LDA run on rock salt SnTe finished: volume per atom = 30 Å^3/atom; vs measured: volume 31.45 Å³/atom (diffraction)
r²SCAN run on ordered ZnSe0.25Te0.75 in Amm2, orthorhombic finished: ΔHf = -0.6 eV per atom
PET-MAD-S 1.6 (machine-learned potential) run on ZnTi5 in P-6m2, hexagonal finished: ΔHf = 0.0 eV per atom
HSE run on Cd3PbSn2Se4Te2 in C2, monoclinic finished: volume per atom = 27 Å^3/atom
AM05 run on Cd6ZnTe7 in R3m (remark: doubtful: it includes the strain energy of another functional's geometry) finished: ΔHf = -0.4 eV per atom
MACE-MPA-0 (machine-learned potential) run on Ca3AuN in Pm-3m finished: lowest q = 0 optical phonon frequency ν_opt (minus sign if imaginary) = 36.03 cm^-1
B3PW91 run on Al6P5As in P-4m2, on the lattice of Ga6P5As finished: calculated energy gap = 2.6 eV
TASK run on Cs2ZrSe3 in Cmcm, orthorhombic finished: calculated Eg (direct) = 2.378 eV
GGA-PBEsol run on ScRhAu2 in P4/mmm, tetragonal finished: volume per atom = 16 Å^3/atom
r2SCANh+SOC run on Ca2CdIBr5 in Cm, monoclinic finished: calculated Eg (direct) = 3.839 eV
GGA-PBEsol run on RbZnAs in P-6m2 (remark: doubtful: the gap is so narrow that the bands may be inverted) finished: CBM effective mass = 0.04 m_0
r2SCAN+SOC run on La2YMg in Pmmm, orthorhombic finished: DOS within ~0.2 eV of EF = 1.186 states/eV per atom, Fermi-surface average of vF = 2.510 10⁵ m/s
HSE run on MnFe2Ni in R-3m finished: volume per atom = 13 Å^3/atom
MS-PBEl run on ordered TaSi1.5Ge0.5C2 in I-4m2, tetragonal, (110) biaxial strain, ε = -1.5% finished: volume per atom = 13 Å^3/atom
LDA run on Al2SiS in I-42d, tetragonal finished: Debye temperature ΘD from the average sound velocity = 472.6 K
HSE run on K2Tl3InBr6 in C2, monoclinic finished: calculated energy gap = 3.3 eV